- trigonal Ga1 Ge2 In1 Te5 (space group P3m1), biaxially strained by -1% in the (0001) plane: LDA calculated band gap 0.0 eV
- monoclinic Al1 Ga1 O3 (space group Cm), (010) plane strained biaxially by -3%, remaining dimensions unchanged: HSE06@PBE calculated band gap 5.3 eV [experimental value: Al1 Ga1 O3 (alloy, R-3c): band gap 6.45 eV (film, XPS energy-loss onset)]
- WMoS3Se (space group P3m1): HSE06 calculated band gap 1.2 eV
- orthorhombic Nb2 Pd3 Se8 (space group Pbam): HSE06@PBE calculated band gap 1.0 eV
- MgSn5As4 (space group P-42m): HSE06 calculated band gap 0.0 eV
- monoclinic Hf1 N6 Ti3 Zr2 (space group Cm), biaxially strained by -1.5% in the (001) plane: r2SCAN calculated band gap 0.0 eV
- tetragonal Ga2 Ir1 Mn1 (space group P4/mmm), ε_[100] = +1%, uniaxial: PBEsol calculated band gap 0.0 eV
- Al2Bi2Te3 (space group R-3m): PBE+D3(BJ) calculated band gap 0.0 eV
- monoclinic Cl1 O8 Pb2 Se2 V1 (space group P2_1), +0.75% shear, axes [010] and [100]: PBEsol calculated band gap 1.3 eV [experimental value: unstrained Cl1 O8 Pb2 Se2 V1 (monoclinic): band gap 2.41 eV]
- Hf2SSe2Te (space group Cm), +2.4% uniaxial strain along [001]: LDA calculated band gap 0.0 eV
- monoclinic ordered MgSn0.5Si0.5O3 (space group Cm), cell parameters taken from Mg2SiGeO6: PBE calculated band gap 3.0 eV
- tetragonal C1 Ge1 Pb2 (space group P-4m2), +2.25% shear, axes [001] and [100]: PBE calculated band gap 0.0 eV
- PtNi3 (space group R-3m), spins ferromagnetic: LDA calculated band gap 0.0 eV
- tetragonal Co2 Fe3 Ni1 (space group P4/mmm), ε_[001] = +1%, uniaxial: PBE calculated band gap 0.0 eV
- monoclinic ordered Ga1.5Al0.5NP (space group Cm): WC calculated band gap 0.0 eV
- orthorhombic ordered Mg0.5Zn0.5F2 (space group Cmmm), ε_[010] = +0.8%, uniaxial: PBE calculated band gap 5.1 eV